Simulation summary

With revPBE, we obtain for Nb4IrCu3 in P4/mmm, #123 an atomic volume of 15.5 Å^3/atom. Calculations on SnSi2O6 in C222, #21 with PET-MAD-S 1.6 (machine-learned potential) yield an atomic volume of 16.2 Å^3/atom. Calculations on silver(I) sulfide in Cmcm, #63 (-2.4% biaxial strain in the (100) plane) with PBEsol yield an atomic volume of 18.8 Å^3/atom. Experimentally, unstrained Ag2S (P21/c) has a volume of 18.95 Å³/atom (diffraction). Calculations on antiperovskite Mn3ZnC (spins ferromagnetic) with PBE yield an atomic volume of 11.6 Å^3/atom. With PBEsol, we obtain for Pb6S3Se2Te in P4/mmm, #123 (at 0.5 GPa) an atomic volume of 27.7 Å^3/atom. Calculations on In2NAs in P3m1, #156 with PBEsol yield an atomic volume of 21.2 Å^3/atom. Calculations on VPtS2Se2 in P-3m1, #164 (-1.6% biaxial strain in the (0001) plane) with PBE+D3(BJ) yield an atomic volume of 18.5 Å^3/atom. With r2SCAN, we obtain for La2Mn2O3Se2 in I4/mmm, #139 (-3% uniaxial strain along [100]) an atomic volume of 17.8 Å^3/atom.